First-principles data

ZnHgSSe (R3m), -2.4% uniaxial strain along [0001] by DFT (PBEsol) → lowest optical phonon frequency at Γ (imaginary shown as negative) 29.30 cm-1
ZnSe, -1.5% biaxial strain in the (001) plane by Stillinger-Weber (force field) → lowest optical phonon frequency at Γ (imaginary shown as negative) 339.2 cm-1
MoCaSr2O6 (Fm-3m) by PET-OMat-S (machine-learned potential) → lowest optical phonon frequency at Γ (imaginary shown as negative) -170.6 cm-1
LaTaO4 (P2/c), +0.5% uniaxial strain along [001] by PET-OMat-S (machine-learned potential) → lowest optical phonon frequency at Γ (imaginary shown as negative) 97.20 cm-1
Al3Co (Pm-3m), +3% uniaxial strain along [111] by DFT (PBE) → lowest optical phonon frequency at Γ (imaginary shown as negative) 99.81 cm-1
GeTiO3 (Pm-3m) by DFT (PBE) → lowest optical phonon frequency at Γ (imaginary shown as negative) -236.5 cm-1
Ti2O3 (R-3c) by PW91 → lowest optical phonon frequency at Γ (imaginary shown as negative) 202.1 cm-1
PdTe2, two-dimensional structure by optB88-vdW → lowest optical phonon frequency at Γ (imaginary shown as negative) 60.81 cm-1
Mg3HgS3Se (P3m1) by DFT (PBE) → lowest optical phonon frequency at Γ (imaginary shown as negative) 30.72 cm-1
ZnO, +2.4% uniaxial strain along [0001] by DFT (r2SCAN) → lowest optical phonon frequency at Γ (imaginary shown as negative) 91.62 cm-1
AuCuAl2 (P-3m1) by DFT (PBE) → lowest optical phonon frequency at Γ (imaginary shown as negative) 95.15 cm-1
Ta2LuScO8 (P2) by MACE-MPA-0 (machine-learned potential) → lowest optical phonon frequency at Γ (imaginary shown as negative) 94.53 cm-1
In2ScLaO6 (P-6m2) by DFT (PBEsol) → lowest optical phonon frequency at Γ (imaginary shown as negative) -257.5 cm-1
4H-SiC (P63mc), +3% biaxial strain in the (0001) plane by DFT (PBE) → lowest optical phonon frequency at Γ (imaginary shown as negative) 190.2 cm-1, ε∞ (isotropic average) 7.294 [experiment: unstrained SiC (4-layer polytype, P63mc): electronic permittivity = 6.56 (in the basal plane, long-wavelength limit of Cauchy fit to measured indices)]
Ge11C3 (Cm) by PET-OMAD-S (machine-learned potential) → lowest optical phonon frequency at Γ (imaginary shown as negative) 66.27 cm-1
Ge5Si (Imm2), +1% biaxial strain in the (001) plane by DFT (r2SCAN) → lowest optical phonon frequency at Γ (imaginary shown as negative) 83.02 cm-1